Calculated properties

MgSnS2 (P4/nmm) was studied in LDA, where its calculated band gap Eg equals 0.52 eV.
Within MACE-MPA-0 (machine-learned potential), sodium bismuthate (NaBiO3) (R3c) is found to have an elastic constant C44 of 48.07 GPa, a Hill-averaged Poisson ratio of 0.284, an isotropic aggregate VP of 4.626 km s⁻¹, a shear sound speed (polycrystalline) of 2.542 km s⁻¹ and a Debye temperature (elastic) of 351.7 K.
Within PBE, SrWO4 (I41/a) (at 6 GPa) is found to have an effective mass of electrons of 3.17 m_e.
Within PBE, La2TaNbN4 (P-6m2) is found to have an electronic density of states near the Fermi level (within about 0.2 eV) of 0.147 states/eV per atom.
Within revPBE, La2YLuO6 (P3m1) (remark: doubtful: it includes the strain energy of another functional's geometry) is found to have a ΔHf of -3.35 eV atom⁻¹.
Within vdW-DF-cx, WReO6 (P4/mmm) (at 6 GPa) is found to have an atomic volume of 13.2 A^3/atom.
When NbN (P-6m2) is measured, the volume is 10.44 Å³/atom (diffraction). Within PBE, WC-type niobium nitride is found to have an atomic volume of 10.9 A^3/atom.
IrPtSi2 (P21/m) (-3.6% biaxial strain in the (001) plane) was studied in PBE, where its maximum first-shell bond length around silicon equals 2.653 Å and its εzz (z normal to the (001) plane) equals 3.274 %.